Calculated properties

Formula & Symmetry & Case & Theory & Remark & Result & experiment \\
\hline
Ti3CoSi4 & Pm & - & PET-OMat-S (machine-learned potential) & - & volume per atom 14.1 Å^3/atom & - \\
tetragonal YMo4N5 & #123 & +3% uniaxial deformation along [001] & PET-OMAD-S (machine-learned potential) & - & volume per atom 17.7 Å^3/atom & - \\
hexagonal MoSSe & #187 & 5% unlike-species pairs, P-6m2 ordering & GFN1-xTB (tight binding) & doubtful: it relaxed to a cell whose proportions differ from the given one's by over 8% & E_rel (reference: P-6m2 ordering, 30% unlike pairs) 13.77 meV atom⁻¹ & - \\
hexagonal NiSi (nickel monosilicide) & #194 & wurtzite input cell & PW91 & - & electronic density of states near the Fermi level (within about 0.2 eV) 0.508 states/eV per atom; mean magnitude of the group velocity on the Fermi surface 6.818 10⁵ m/s & - \\
Co3O4 & Fd-3m & - & mBJ & - & maximum local spin moment 3.076 μB & ordered moment = 3.25 μB (for Co, 4.2 K, Co2+ site) \\
hexagonal Li6CO & #187 & - & PBEsol & - & electronic density of states near the Fermi level (within about 0.2 eV) 0.124 states/eV per atom & - \\
rhombohedral Cs2TiBr3I3 & #160 & at the lattice parameters of Cs2ZrBr3I3 & r2SCAN & - & calculated energy band gap 1.25 eV & - \\
fcc titanium & - & - & PBE & - & incompressibility 107 GPa & Ti (P63/mmc): bulk modulus = 105.1 GPa (isothermal) \\
monoclinic Pt3PdGe2Si2 & #6 & at a pressure of 4 GPa & r2SCAN & - & distance from Si to its farthest first-shell neighbor 2.596 Å; volume change -2.284 % & - \\
hexagonal TaCu & #194 & - & vdW-DF2 & - & volume per atom 17.4 Å^3/atom & - \\
BaPdNiAs2 & I-4m2 & -0.5% biaxial strain in the (110) plane & PBEsol & - & ε_zz (z normal to the (110) plane) 0.594 % & - \\
willemite-II silicon nitride & - & - & LDA & - & volume per atom 9.4 Å^3/atom & Si3N4 (P63/m): volume = 10.40 Å³/atom (295 K, diffraction) \\